As4Se2S [R-3m] (at 1.5 GPa) was studied in HSE06+D3(BJ), where its volume equals 20 Å³/atom. AlPS4 [I-4] was studied in r²SCAN+D4, where its volume equals 22 Å³/atom. Experiment gives AlPS4 (P222) a volume of 23.99 Å³/atom (diffraction). Within SOGGA, BaSr5SSe3Te2 [Cm] (-1.6% uniaxial strain along [100]) is found to have a volume of 32 Å³/atom. Ca3Cd2Cu2As4 [P-3m1] (-0.75% biaxial strain in the (11-20) plane) was studied in PET-MAD-S 1.6+D3(BJ) (machine-learned potential), where its volume equals 21 Å³/atom. Within PET-MAD-S 1.6 (machine-learned potential), LuInW2O8 [P-3m1] is found to have a volume of 19 Å³/atom. CsLaCdTe3 [Cmcm] was studied in r²SCAN, where its volume equals 41 Å³/atom. When it is measured, the volume is 39.28 Å³/atom (293 K, diffraction). Within r²SCAN, TiSiC2 [P-4m2] (at 1.5 GPa) is found to have a volume of 12 Å³/atom. Within rVV10, Sn3O4 [P21/c] is found to have a volume of 17 Å³/atom. Within HSE06, SrAg5 [P6/mmm] (+3% biaxial strain parallel to (11-20)) is found to have a volume of 23 Å³/atom. As measured, unstrained SrAg5 (P6/mmm) has a volume of 21.29 Å³/atom (diffraction). AlGa3S4Te2 [Cm] was studied in PBEsol, where its volume equals 25 Å³/atom. Within MACE-MPA-0 (machine-learned potential), cuprous phosphide [P6322] is found to have a volume of 14 Å³/atom. As measured, Cu3P (P63cm) has a volume of 12.61 Å³/atom (diffraction). MoAs [P-6m2] (-1% uniaxial strain along [0001]) was studied in PBEsol, where its volume equals 16 Å³/atom. Within PET-OMat-S (machine-learned potential), InTaSe4 [P2/c] (+2% uniaxial strain along [100]) is found to have a volume of 26 Å³/atom. Within r²SCAN, Al5P4As [I-4m2] is found to have a volume of 21 Å³/atom. Mg4PdSn [I422] was studied in rMS-RPBEl, where its volume equals 22 Å³/atom. ZrPt2S5Se [Cm] was studied in r²SCAN+rVV10, where its volume equals 22 Å³/atom. Within EAM (force field), NiAlCu2 [I-4m2] is found to have a volume of 13 Å³/atom. Within r²SCAN, Ti3MoCo2 [P4/mmm] is found to have a volume of 14 Å³/atom. AuAsO2 [P21/m] (+1.6% biaxial strain in the (001) plane) was studied in r²SCAN, where its volume equals 16 Å³/atom. Within r²SCAN+rVV10, BaPb3O4 [I4mm] (+0.75% uniaxial strain parallel to [100]) is found to have a volume of 20 Å³/atom. Within optB86b-vdW, Hf2MoIn [P4/mmm] (at 2 GPa) is found to have a volume of 19 Å³/atom. hafnium orthosilicate [I41/amd] (-1% biaxial strain parallel to (110)) was studied in r²SCAN, where its volume equals 11 Å³/atom. When unstrained HfSiO4 (I41/amd) is measured, the volume is 10.73 Å³/atom (diffraction). MgGa2Se2STe [P1] was studied in PET-OMat-S (machine-learned potential), where its volume equals 27 Å³/atom. Within PET-OMat-S (machine-learned potential), Ti2Mo2Cu [I4/mmm] is found to have a volume of 15 Å³/atom. Within LDA, HfZrCN [Pmm2] is found to have a volume of 12 Å³/atom. Zr2MnZn3 [R-3m] was studied in MACE-MPA-0 (machine-learned potential), where its volume equals 17 Å³/atom. Within TM, MgTiRhIn [F-43m] is found to have a volume of 16 Å³/atom. B2NP [Pmc21] (+1.2% biaxial strain parallel to (001)) was studied in PET-OMat-S (machine-learned potential), where its volume equals 9 Å³/atom. Ba2CaRuO6 [I4/m] was studied in PBEsol (remark: not the ground state), where its volume equals 14 Å³/atom. CsRbPb2Cl6 [Pmn21] was studied in rMS-RPBEl (remark: doubtful: it relaxed to a cell whose proportions differ from the given one's by over 8%), where its volume equals 38 Å³/atom. Re2CoZn [P4mm] was studied in PET-OMat-S (machine-learned potential), where its volume equals 14 Å³/atom. zinc-blende AlAs [F-43m] (at 4.5 GPa) was studied in PBEsol, where its volume equals 22 Å³/atom. Experimentally, AlAs (F-43m) at ambient pressure has a volume of 22.67 Å³/atom (diffraction).